Calculated properties

Calculations on Cr2O3 (chromium sesquioxide) (R-3c) (crystal structure from r2SCAN with D4 dispersion) with HSE06 hybrid DFT (remark: on the structure from r²SCAN+D4) yield an electronic part of the relative permittivity (εel) of 5.27. Experiment gives it an electronic permittivity of 6.5 (square of refractive index).
Calculations on rock-salt strontium monoselenide (Fm-3m) with DFT (PBE) yield an electronic part of the relative permittivity (εel) of 5.17. Experiment gives it an electronic permittivity of 4.9 (rock-salt).
Calculations on alpha-Bi2O2(SeO3) with r²SCANh yield an electronic part of the relative permittivity (εel) of 4.41.
With PBE+D3, we obtain for cadmium germanium diphosphide chalcopyrite an electronic part of the relative permittivity (εel) of 12.4. When it is measured, the electronic permittivity is 9.85 (chalcopyrite).
Calculations on cubic BAs (F-43m) with r²SCAN0 yield an electronic part of the relative permittivity (εel) of 8.62.
With BLYP, we obtain for delafossite copper aluminum dioxide (R-3m) an electronic part of the relative permittivity (εel) of 5.25. When it is measured, the electronic permittivity is 3.6 (single crystal, along c, refractive index from interference fringes).
With DFT (PBE), we obtain for Mn4Nb2O9 (P-3c1) an electronic part of the relative permittivity (εel) of 7.64.
With revPBE, we obtain for KVO3 (Pbcm) an electronic part of the relative permittivity (εel) of 2.95.